First-principles data

compound & space group & case & method & remark & result & measured \\
\hline
L12 LaPb3 & Pm-3m & - & MACE-MPA-0 (machine-learned potential) & - & V/N 30 Å^3/atom & volume = 29.52 Å³/atom (diffraction) \\
CsCl-type TlMg & - & neutral interstitial C, 32-atom cell & PBEsol & - & near-Fermi-level density of states (DOS, window half-width ≈ 0.4 eV) 0.393 states/eV per atom & - \\
LiCoF4 & P21/c & (010) surface, 4.8 Å film & WC & not the ground state & VBM depth below vacuum 7.5 eV & - \\
K2Pb7 & P-3m1 & - & r²SCAN & - & near-Fermi-level density of states (DOS, window half-width ≈ 0.4 eV) 0.481 states/eV per atom & - \\
orthorhombic Mo2Ti & Fmmm & (010) surface plane, 4.6 Å film & r²SCAN+rVV10 & doubtful: it includes the strain energy of another functional's geometry & γ_surf 2.9 J m-2 & - \\
Al5PAs4 & Imm2 & (100) surface, 4.0 Å film & LDA & - & VBM depth below vacuum 5.9 eV & - \\
monoclinic GaAl2In3P3As3 & Cm & - & PBEsol & - & bulk modulus B 69 GPa & - \\
orthorhombic NiPtSi2 & Pmc21 & (010) surface plane, 17.3 Å film & PBEsol & - & average nearest-neighbour interatomic distance 2.315 Å; distance between the top and bottom atomic planes of the slab 16.02 Å; shortest interatomic contact 2.261 Å & - \\
anti-NiAs-type niobium nitride & - & neutral vacant Nb site, 36-atom cell, N-rich & WC & doubtful: it includes the strain energy of another functional's geometry & formation energy -0.7 eV & - \\
VB2 & Cmmm & - & r²SCAN & - & near-Fermi-level density of states (DOS, window half-width ≈ 0.4 eV) 0.358 states/eV per atom & - \\
monoclinic SiGe & Cm & neutral vacant Si site (site 4 of 5), 30-atom cell, Ge-rich & PBE & - & formation energy 2.7 eV & - \\
tetragonal beryllium oxide (BeO) & P42/mnm & (001) surface plane, 9.4 Å film & PBE+D3 & doubtful: it includes the strain energy of another functional's geometry & γ_surf 2.1 J m-2 & - \\
rhombohedral GaAuPAs & R3m & (11-20) surface plane, 3.9 Å film & PBE & - & workfunction 5.1 eV & - \\
rhombohedral Pd4NaKO6 & R3m & - & SCAN & doubtful & electron effective mass m* 2.75 m_0 & - \\
MnP-type iridium monosilicide & Pnma & (100) surface plane, 8.4 Å film & r²SCAN+SOC & - & workfunction 5.1 eV & IrSi (Pnma): work function = 5.08 eV (photoemission in UHV) \\
molybdenum disulphide (MoS2) & - & sheet, under +1.2% of biaxial strain in its plane & LDA & - & theoretical maximum gap around the Fermi energy 1.601 eV; theoretical E_gap (HOMO-LUMO) 1.601 eV & - \\
Mn2CuSn & Ama2 & (100) surface, 4.3 Å film & LDA & - & near-Fermi-level density of states (DOS, window half-width ≈ 0.2 eV) 1.006 states/eV per atom; spin polarization near the Fermi level -51.64 %; maximum atom-resolved spin moment 3.869 μ_B & - \\
NiAs-type CrSb & P63/mmc & (11-20) surface, 5.9 Å film & PBEsol & - & workfunction 4.5 eV & - \\
rhombohedral Al4P3Sb & R3m & Fe-on-Al substitution (site 4 of 4), 1 in 16 & PBEsol & - & substitution energy E_sub 2.0 eV & - \\
rhombohedral Zn4MgS5 & R3m & - & PET-OMat-S (machine-learned potential) & - & bulk modulus B 66 GPa & - \\
monoclinic AlGa2P2As & Cm & (010) surface plane, 7.8 Å film & r²SCAN & - & VBM depth below vacuum 5.6 eV & - \\
monoclinic BiSbTe3 & P2/m & sheet, 1 layer & PBE+D3(BJ) & - & cleavage energy 0.4 J m-2 & - \\
rutile-type ZrO2 & P42/mnm & F substituting for O, 1 in 16 & PBEsol & - & length of lattice vector a 4.878 Å; lattice parameter c 3.247 Å; mean dopant-site bond length (CN = 3) 2.278 Å; ΔV_atom/V_atom 1.118 % & - \\
MgZnBr4 & P2/m & sheet, 1 layer & PBE+D4 & doubtful: it includes the strain energy of another functional's geometry & enthalpy of formation -1.4 eV per atom & - \\
CuCo2S4 & I41/amd & neutral Co-on-Cu antisite, 28-atom cell & LDA & doubtful & total spin moment per cell 0.000 μ_B; maximum atom-resolved spin moment 0.000 μ_B & - \\
rhombohedral Ge3Si5 & R3m & neutral vacant Ge site (site 1 of 3), 32-atom cell, Si-rich & PBE & doubtful & formation energy 3.3 eV & - \\
cesium hexachlorotungstate(IV) (Cs2WCl6) & - & (110) film, about 7 Å thick, with I for the outermost Cl & PBEsol & - & average nearest-neighbour interatomic distance 2.692 Å; thickness excluding van der Waals radii 7.750 Å; nearest-neighbour distance from a substitution site to the rest of the slab 2.671 Å & - \\
CaZn2P2 & P-1 & under +1.5% of biaxial strain in the (10-10) plane & PBEsol & - & length of lattice vector a 3.980 Å; unit cell dimension b 3.980 Å; lattice parameter c 6.836 Å & - \\
monoclinic Pd3Pt2 & C2/m & (100) surface plane, 12.1 Å film & EAM (force field) & - & γ_surf 2.0 J m-2 & - \\
triclinic GaInP6O18 & P1 & - & PBE & - & average distance d_avg from Ga to the 6 nearest atoms 1.984 Å & - \\
tetragonal BaTeS2 & P-421m & - & PBEsol & - & G_Hill 31.17 GPa; polycrystalline Young's modulus (Hill) 74.70 GPa; C11 80.45 GPa; C12 33.39 GPa; C13 19.32 GPa; C33 69.91 GPa & - \\
trigonal AlBN2 & P3m1 & Si-on-B substitution (site 1 of 4), 8.33% Si & PBEsol & doubtful & total spin moment per cell 0.320 μ_B; maximum atom-resolved spin moment 0.008 μ_B & - \\